1. In4PdSr (Cmcm): r²SCAN net moment 0.00 μB/atom
2. LuAg2In (Fm-3m): r²SCAN net moment 0.00 μB/atom
3. FeSb2 (Pnnm): r²SCAN net moment 0.00 μB/atom
4. Cs2Pt3Se4 (Fmmm): r²SCAN+rVV10 net moment 0.00 μB/atom
5. As2NiO6 (P-31m): r²SCAN+U net moment 0.00 μB/atom
6. AlCsGe2O6 (I41/a): r²SCAN+rVV10 net moment 0.00 μB/atom
7. CrBO3 (R-3c): r²SCAN+U (remark: the magnetic order is undecided) net moment 0.60 μB/atom
8. LiNi2O6Sb (R3): r²SCAN+U net moment 0.00 μB/atom
9. Mn3O4 (I41/amd): PBE net moment 0.00 μB/atom; vs observed: saturation moment per atom 0.2643 μB (spinel, single crystal, magnetometry)
10. KMn3O6 (Cmcm): r²SCAN net moment 0.00 μB/atom
11. CsTaTe4Tl2 (I-42m): r²SCAN+rVV10 net moment 0.00 μB/atom
12. BeMoN2 (R3m): r²SCAN net moment 0.00 μB/atom
13. GaMgMn (Imma): r²SCAN net moment 0.00 μB/atom
14. B2 VRu (Pm-3m): r²SCAN net moment 0.40 μB/atom
15. CsCl-type terbium monotelluride: PBE (remark: 4f moments left out) net moment 0.25 μB/atom
16. Fe2S2Tl (I4/mmm): r²SCAN net moment 1.40 μB/atom
17. Mn2Pd5O12 (P2/m): r²SCAN+U net moment 0.00 μB/atom
18. As3IrRh2Ti3 (P3m1): r²SCAN net moment 0.00 μB/atom
19. RbAuF2 (I4/mcm): r²SCAN net moment 0.00 μB/atom
20. alpha-NaO2V: PBE net moment 0.00 μB/atom
21. C2Cd3I4Se2 (Pm): HSE06 net moment 0.00 μB/atom
22. CuPdSe3Te (Pc): r²SCAN net moment 0.00 μB/atom
23. Ba2InPd3 (R-3m): r²SCAN net moment 0.00 μB/atom
24. EuH4Rh2 (I41/a): r²SCAN net moment 1.00 μB/atom